formula, space group, case, measured, theory, result
BeAu₂SiTe₄, I4̄, cell parameters taken from BeAg₂SiTe₄, -, revPBE0, calculated smallest direct gap 1.500 eV
cubic magnesium peroxide, -, -, "MgO2 (Pa-3): optical gap = 4.41 eV (nanostructure, UV-Vis absorption)", DD-r2SCANH, calculated smallest direct gap 8.536 eV
Ba₄N₂FI, R3̄m, -, -, HSE06, calculated smallest direct gap 1.951 eV; hole mass (harmonic mean over directions) 2.248 m_e; shear modulus (Hill average) 20.24 GPa; Young's modulus (Hill average) 52.48 GPa; elastic constant C11 73.13 GPa; elastic constant C12 32.03 GPa
AsFCl₂, Cm, external pressure of 4.5 GPa, -, DD-RSH-CAM, calculated smallest direct gap 5.124 eV
Ca4H6BrCl, C2/m, -, -, r2SCAN+D3(BJ), calculated smallest direct gap 2.301 eV
cadmium mercury zinc selenide CdHgZn₂Se₄, P4̄2m, +4.5% shear deformation between [110] and [001], -, DD-r2SCANH, calculated smallest direct gap 1.457 eV
Si6CSn2Ge3, C2, -0.8% biaxial strain in the (001) plane, -, HISS, "calculated smallest direct gap 0.744 eV; energy relative to the unstrained cell 1.675 meV/atom; mean in-plane stress, positive in tension -1.671 GPa"
TiSi3C4, Amm2, +1% biaxial strain in the (001) plane, -, HSE06, calculated smallest direct gap 2.608 eV
stannite-type Cu₂ZnSiTe₄, -, "ε_[110] = -1.5%, uniaxial", "unstrained Cu2ZnSiTe4 (stannite, I-42m): band gap = 1.47 eV (300 K, direct)", B3LYP, "calculated smallest direct gap 1.246 eV; energy relative to the unstrained cell 1.392 meV/atom; uniaxial stress, positive in tension -1.062 GPa"
yttrium niobate, C2/m, -, "YNbO4 (monoclinic fergusonite, C2/c): band gap = 4.55 eV (powder, UV-vis diffuse reflectance)", HSE06, calculated smallest direct gap 5.446 eV
magnesium mercury zinc oxide Mg₄HgZnO₆, P3̄m1, -, -, HSE06, calculated smallest direct gap 2.604 eV; median energy of the optical transitions 10.55 eV
InAl3Ga2N6, Cm, +1.5% biaxial strain in the (001) plane, -, HSEsol, calculated smallest direct gap 3.448 eV
hafnium zirconium carbide HfZr₂C₃, P3m1, under biaxial strain of +0.8% in the (0001) plane, -, AM05, calculated smallest direct gap 0.388 eV
strontium zinc oxide, Cmcm, -, "SrZnO2 (Pnma): band gap = 3.95 eV (nanostructure, optical absorption edge)", HSE06, calculated smallest direct gap 3.768 eV
Mg₃ZnSi₂O₈, R3̄m, cell parameters taken from Mg₃ZnGe₂O₈, -, HSE06, calculated smallest direct gap 5.142 eV
Mg2Pb4S5Se, Pmm2, -, -, r2SCAN+SOC, calculated smallest direct gap 0.850 eV
cadmium zinc selenide Cd₅ZnSe₆, P3m1, cell parameters taken from Cd₅ZnS₆, -, HSE06, calculated smallest direct gap 1.834 eV
In6NP4As, R3, +1% biaxial strain in the (0001) plane, -, HSE06, calculated smallest direct gap 0.455 eV
Al₃P₂As, P4̄m2, -, -, HSE06, calculated smallest direct gap 2.126 eV
FrNa₂AsSe₄, I4̄2m, -, -, HSE06, calculated smallest direct gap 2.371 eV
strontium aluminate, Pnma, external pressure of 2.5 GPa, SrAl2O4 (P21) at ambient pressure: optical gap = 6.5 eV (onset of fundamental absorption in VUV spectra), DD-r2SCANH, calculated smallest direct gap 7.822 eV
Cs₂Sr₂PBi, P4mm, "ε_biax = +3% in the (100) plane, all other strains zero", -, GGA-PBEsol, calculated smallest direct gap 0.764 eV
double perovskite Ba₂InSbO₆, -, -, -, LDA, calculated smallest direct gap 1.109 eV
MgSc₂GeO₆, R3, cell parameters taken from MgSc₂SnO₆, -, GW (G0W0@HSE06), calculated smallest direct gap 6.513 eV